| Formula | Symmetry | Case | measured | Theory | Remark | Highest zone-center phonon frequency [cm-1] |
|---|---|---|---|---|---|---|
| 2H-molybdenum(IV) telluride | #194 | (0001) plane strained biaxially by +1% | unstrained MoTe2 (P63/mmc): highest zone-centre phonon 290 cm⁻¹ (micro-Raman) | rev-vdW-DF2 | without LO-TO splitting | 283 |
| tetragonal RuAl2 | #139 | - | - | PET-OMat-S (machine-learned potential) | without LO-TO splitting | 433 |
| rhombohedral ZnHgTe2 | #160 | (0001) plane strained biaxially by +2% | - | LDA+U | without LO-TO splitting | 179 |
| In2GaAs3 | I-4m2 | - | - | LDA | without LO-TO splitting | 244 |
| WNi | R-3m | - | - | EAM (force field) | without LO-TO splitting | 243 |
| trigonal Cu2ScGaO4 | #164 | under 3 GPa pressure | - | MACE-MPA-0 (machine-learned potential) | without LO-TO splitting | 699 |
| MoSSe | - | freestanding sheet | - | GFN1-xTB (tight binding) | without LO-TO splitting | 377 |
| moncheite (platinum ditelluride) | - | - | - | LDA | without LO-TO splitting | 172 |